DFT results

Compound	Space group	System	Functional	Cell volume per atom [Å^3/atom]	measured
Mn-Sn compound MnSn	P4/mmm, tetragonal	-	r²SCAN	19.9	-
Y2BiO4Cl	P4mm, tetragonal	-	HSE06+D3	15.8	-
TlBiSe2	P-3m1	-	r2SCAN+rVV10	30.3	-
K3NaFeCl6 (potassium sodium iron chloride)	P-1, triclinic	-	r2SCAN+U+rVV10	34.3	K3NaFeCl6 (R-3c): volume 25.49 Å³/atom (10 K, diffraction)
PdReF6 (palladium rhenium fluoride)	R-3, rhombohedral	-	r²SCAN	13.6	-
Rb	Im-3m	-	r²SCAN	94.9	volume 88.56 Å³/atom (90 K, diffraction)
PdCl3 (palladium chloride)	C2/c, monoclinic	-	r2SCAN+rVV10	22.1	-
Ga4SnTe4Se	R3m	-	r2SCAN+rVV10	30.5	-
Ni-Pd-Zn-Tl compound NiPd6Zn2Tl	P4/nmm, tetragonal	-	r²SCAN	14.8	-
NaLaFe4P4 (sodium lanthanum iron phosphide)	P4/mmm, tetragonal	-	r2SCAN+rVV10	16.3	-
Rb2MgGeTe4	I-42m, tetragonal	-	r2SCAN+rVV10	34.6	-
V7O3 (vanadium oxide)	C2/m, monoclinic	NSP calculation	r²SCAN	10.7	-
Co2AlSi2 (cobalt aluminum silicide)	P-3m1, trigonal	-	r²SCAN	12.1	-
Fe5AlSi2 (iron aluminum silicide)	R-3m, rhombohedral	-	r²SCAN	10.7	-
PrRu3Si2	P6/mmm	-	GGA-PBE	16.7	-
PaPtGa	P-62m	-	r²SCAN	19.8	-
BaZnSi	P4/nmm	-	r²SCAN	25.7	BaZnSi (P63/mmc): volume 26.90 Å³/atom (diffraction)
Cs2SiTeO6	P-31c, trigonal	-	r2SCAN+rVV10	18.7	-
LiY3Br4 (lithium yttrium bromide)	P21/m, monoclinic	-	r2SCAN+D4	26.7	-
As2Se2S	P21, monoclinic	-	HSE06+D3	25.8	-
Cs-K-Au-Bi compound Cs2KAu3Bi2	R3m, rhombohedral	-	r2SCAN+rVV10	34.5	-
LaTaN2I2	P2/m, monoclinic	-	r2SCAN+rVV10	23.2	-
Li2GeTeO6	R3, rhombohedral	-	GGA-PBE	9.8	-
alpha-P3N5	C2/c	-	r²SCAN	12.3	P3N5 (Imm2): volume 9.25 Å³/atom (diffraction)
LiMn2O4 (lithium manganese oxide)	Imma, orthorhombic	-	r2SCAN+rVV10	9.8	LiMn2O4 (Fd-3m): volume 10.01 Å³/atom (diffraction)
NaPrMn2O6	I4/mmm	-	r²SCAN	10.5	-
AgAuSnTe3 (silver gold tin telluride)	Cc, monoclinic	-	HSE	33.3	-
Cs2Ag2La2BrCl9	C2, monoclinic	-	r2SCAN+rVV10	28.2	-
URu3B2	P6/mmm	-	r²SCAN	12.9	volume 12.81 Å³/atom (diffraction)
ilmenite LiNbO3	-	-	r²SCAN	11.1	volume 11.26 Å³/atom (diffraction)
NaSnP (sodium tin phosphide)	P63mc, hexagonal	-	GGA-PBE	26.9	-
Mn-Ru-Pd-Pt compound Mn2RuPd7Pt2	Cmmm, orthorhombic	-	r²SCAN	14.9	-